Q: What does hybrid DFT (HSE06) give for TaReO₆ (Cmme)?
A: The theoretical band gap is 2.96 eV.

Q: What does revTPSS give for B2 PdCu (Pm3̄m)?
A: The volume is 13.0 Å³/atom.
Measurements on it find a volume of 13.34 Å³/atom (diffraction).

Task: estimate the DFT (r2SCAN) result for CdZn₂F₆ (P4₂/mnm).
Answer: bulk modulus 105 GPa

Q: What does DFT (r2SCAN) give for HgIn₂SnS₆ (I4₁/amd)?
A: The net magnetic moment is 0.00 μB/atom.

Task: estimate the DFT (r2SCAN) result for Zr₂GeSi₃ (Amm2).
Answer: density 5.48 g/cm³, energy above competing phases 11 meV/atom, cohesive energy 5.52 eV/atom and states at Fermi level 0.23 per eV per atom

Task: estimate the r²SCAN+rVV10 result for Mo2Te3S (P-6m2).
Answer: formation energy -0.41 eV/atom

Task: estimate the DFT (r2SCAN) result for the (10-11) surface of Mn13Ge2I24 (P-3).
Answer: surface energy 0.08 J/m2

Task: estimate the r²SCAN+rVV10 result for the (001) surface of RhGeRuTe3 (P21).
Answer: surface energy 0.83 J/m2

Task: estimate the fully quasi-harmonic phonons in HSE06 (with r²SCAN's k-mesh correction) result for CuZrNS (R3̄m).
Answer: mean linear thermal expansion at 300 K in the full quasi-harmonic approximation by HSE06 12.8 10⁻⁶/K

Task: estimate the DFT (r2SCAN) result for Na₃Li₄SrAg₂Mg₂Te₈ (C2/m).
Answer: formation energy -1.03 eV/atom

Q: What does DFT (r2SCAN) give for Nb₂IrAl₃ (P6₃/mmc)?
A: The density is 8.22 g/cm³, the energy above competing phases is -38 meV/atom, the cohesive energy is 5.83 eV/atom and the states at Fermi level is 0.52 per eV per atom.

Task: estimate the DFT (r2SCAN) result for YMo₃O₆ (P1̄).
Answer: shear modulus 92 GPa and Young's modulus 233 GPa

Task: estimate the DFT (r2SCAN) result for LiCoH₃ (Pm3̄m).
Answer: formation energy -0.24 eV/atom

Task: estimate the DFT (r2SCAN) result for a HfTa₂C(101̄4) slab (R3̄m).
Answer: work function 4.38 eV

Task: estimate the hybrid DFT (HSE06) result for Y23CuAl8O48 (P1).
Answer: theoretical band gap 2.31 eV

Task: estimate the r²SCAN+rVV10 result for Yb₆Ga₂As₂Se₅ (R3̄m).
Answer: density 8.11 g/cm³, energy above competing phases 38 meV/atom, cohesive energy 4.39 eV/atom and states at Fermi level 0.34 per eV per atom